Simulation summary

## Cu₃Ga₇Al₄(NH₃)₄Se₁₈ (C2, monoclinic)
rev-vdW-DF2 results
formation energy from the elements: -0.54 eV atom⁻¹

## YAG (Y3Al5O12) (Ia-3d)
SCAN results
magnetic moment: 0.00 μ_B/atom

## Sc₄HfN₅ (I4/mmm, tetragonal)
DFT-r2SCAN results
formation energy from the elements: -2.17 eV atom⁻¹

## Zn₂BeS₃ (Cmc2₁, orthorhombic)
DFT-HSE06 results
valence band complexity factor Nv*K* from HSE06: 1.5
minimum effective mass of holes over all directions at the HSE06 level: 0.34 m₀
largest principal hole effective mass (HSE06): 2.22 m₀
HSE06 minimum direct VB1–VB2 splitting near the VBM: 0.15 eV
assured Nv*K* for holes (HSE06): 1.5
assured DOS mass md* for holes from HSE06: 0.99 m₀

## NiCd4 (Im-3m), (100) surface, no spin
DFT-r2SCAN results
surface energy γ: 0.99 J m-2

## Li₂ZnF₄ (P4₁22, tetragonal)
DFT-HSE06 results
calculated electronic band gap: 7.74 eV

## KLuO2 (R-3m)
an estimate of Ce³⁺'s light (PBEsol ΔSCF and a learned potential's force constants) results
estimated Ce³⁺ Stokes shift: 0.19 eV
estimated bandwidth of each component of the Ce³⁺ emission doublet at room temperature: 189 meV

## Sc₄HC₂SbO (P6₃mc, hexagonal)
DFT-r2SCAN results
formation energy from the elements: -1.28 eV atom⁻¹

## CsAg₂I₃ (Pnma, orthorhombic)
PBE0 results
calculated electronic band gap: 4.09 eV

## RbSi₅P₃ (Pmmn, orthorhombic)
r²SCAN+rVV10 results
formation energy from the elements: -0.28 eV atom⁻¹

## Zn₁₈InZr₂₀N₄₀ (P1, triclinic)
DFT-r2SCAN results
crystallographic density Dx: 6.17 g/cm³
decomposition energy ΔEd (compound minus competing phases): 41 meV/atom
cohesive energy per atom: 5.32 eV atom⁻¹
electronic DOS g(EF): 0.14 per eV per atom

## Ag₃Al₂O₄ (P3̄m1, trigonal)
DFT-r2SCAN results
V/N: 11.7 Å³ per atom